TiAl2 in Pmmn
functional: optPBE-vdW
density of states within about 0.2 eV of the Fermi level: 0.696 states/eV per atom

NaZnCdGaO4 in I-4
functional: PBEsol
bulk modulus: 95 GPa

WAl in I4_1/amd, #141
functional: PET-OMAD-S (machine-learned potential)
formation energy: 0.0 eV/atom

Ca2LaS3 in P-3m1, #164
functional: r2SCAN
lowest optical phonon at the zone centre (negative if imaginary): 105.3 cm⁻¹

W6IrNi in Pm-3, #200
functional: SCAN
volume: 15 Å³/atom

FrPtH2 in Cmcm
functional: HSE06
remark: without LO-TO splitting
highest zone-center phonon frequency: 1621 cm-1

Ba2SiS4 in P2_1/m, #11
functional: PBEsol
mean electron effective mass: 0.90 m_e

Ti2Ag in I4/mmm, #139
functional: LDA
density of states within about 0.2 eV of the Fermi level: 0.792 states/eV per atom
mean Fermi velocity: 3.172 10⁵ m/s

MgGa2Se4 in Fd-3m, #227
functional: r2SCAN
volume: 23 Å³/atom

Pt3Al in Pm-3m, -1.6% biaxial strain in the (110) plane
functional: r²SCAN-L
density of states within about 0.2 eV of the Fermi level: 0.696 states/eV per atom
mean Fermi velocity: 3.876 10⁵ m/s
energy relative to the unstrained cell: 9.483 meV/atom
mean in-plane stress, positive in tension: -6.031 GPa

MnBeZn2O4 in I-42m, #121
functional: SevenNet-l3i5 (machine-learned potential)
remark: without LO-TO splitting
highest zone-center phonon frequency: 627 cm-1

Y4MnFeZn2C2 in I4/mmm, #139
functional: r2SCAN
net magnetic moment: 0.2 μB/atom

TaCo2Ga in I4/mmm
functional: HSE06
volume: 13 Å³/atom
measured: TaCo2Ga (Fm-3m): volume = 12.99 Å³/atom (diffraction)

Ca3Zn5O8 in P3m1
functional: PBEsol
elastic Debye temperature: 325.3 K

AuCu2SbS4 in I-42m, #121, +1% [001] uniaxial strain
functional: r2SCAN
mean transverse strain: -0.411 %

NaScSeTe in R3m, #160
functional: PBEsol
remark: doubtful
static dielectric constant: 19

CaSn2Br6 in R-3m, #166, constrained to the CaPb2Br6 lattice
functional: HSE06
theoretical band gap: 2.7 eV

Ru2CuNi in Pmm2, #25, constrained to the Ru2PtNi lattice
functional: PBEsol
density of states within about 0.2 eV of the Fermi level: 1.004 states/eV per atom
mean Fermi velocity: 3.240 10⁵ m/s
Drude plasma energy (mean over directions): 5.275 eV
resistivity times mean free path, ρλ (mean over directions): 7.035 10⁻¹⁶ Ω m²

SrCaTi2N4 in P4mm, #99
functional: r²SCAN+D3(BJ)-ATM
theoretical band gap: 1.2 eV

NaLiAu2F8 in C2/m, #12, +3.6% (001) biaxial strain, out-of-plane dimension fixed
functional: HSE06
lowest optical phonon at the zone centre (negative if imaginary): -110.9 cm⁻¹

BAlPSb in R3m, #160
functional: LAK
formation energy: -0.2 eV/atom

ramsdellite-type TiO2
functional: r²SCAN+rVV10
theoretical band gap: 3.0 eV
measured: TiO2 (phase not stated): band gap = 3.2 eV (bulk)

SnGe4 in R3m, #160
functional: revTPSS
remark: doubtful: it includes the strain energy of another functional's geometry
formation energy: 0.0 eV/atom

TaZr2CN2 in I4mm, #107
functional: PBEsol
lowest optical phonon at the zone centre (negative if imaginary): 138.1 cm⁻¹